First-principles data

open-framework elemental silicon (Si24) | GW (G0W0 from PBE) (remark: doubtful: the step to a band edge, which was taken from another method's bands, may not hold here) | calculated minimum direct band gap: 1.082 eV [measured: smallest direct gap = 1.51 eV (single crystal, optical absorption)]